AlInNb₂O₈ [Cm] by HSE06+BSE → binding energy of the lowest zero-momentum exciton 1.089 eV, photon energy of the first optically allowed exciton resonance 4.544 eV, refractive index at 589 nm including excitonic effects 2.125
SrO₂ [Immm] by vdW-DF2 → calculated energy band gap 1.73 eV
KBiSe₂ [R3m] by hybrid DFT (HSE06) → calculated energy band gap 1.63 eV [experiment: KBiSe2 (R-3m): band gap = 1.09 eV (powder, diffuse reflectance)]
LiBrF₄ [I4̄] by DFT-PBEsol → total (electronic + ionic) dielectric constant 4.7
HfSnSSe₃ [P3m1] by optB88-vdW (remark: doubtful: the gap is so narrow that the bands may be inverted) → me* 0.40 m₀
Li3AsSe4 [P-43m] by SevenNet-0 (machine-learned potential) (remark: without LO-TO splitting) → maximum zone-center phonon frequency (no LO-TO splitting) 290 cm-1
PbSi₇ [Cm] by hybrid DFT (HSE06) → calculated energy band gap 0.48 eV
Nb₆SnBi [Pm3̄] by DFT-PBEsol → density of electronic states g(E) within roughly 0.2 eV on either side of the Fermi level 1.230 states/eV per atom
Ni₆FeSb [Cmmm] by DFT (r2SCAN) → calculated energy band gap 0.00 eV
AlNb₂Mo₃ [Cmmm] by DFT (r2SCAN) → lowest zone-center optical phonon frequency (negative if imaginary) 120.9 cm-1
TlBiS₂ [R3m] by DFT (r2SCAN) (remark: without LO-TO splitting) → maximum zone-center phonon frequency (no LO-TO splitting) 248 cm-1
WVSiN [Pmm2] by PET-MAD-S 1.6 (machine-learned potential) → lowest zone-center optical phonon frequency (negative if imaginary) 196.7 cm-1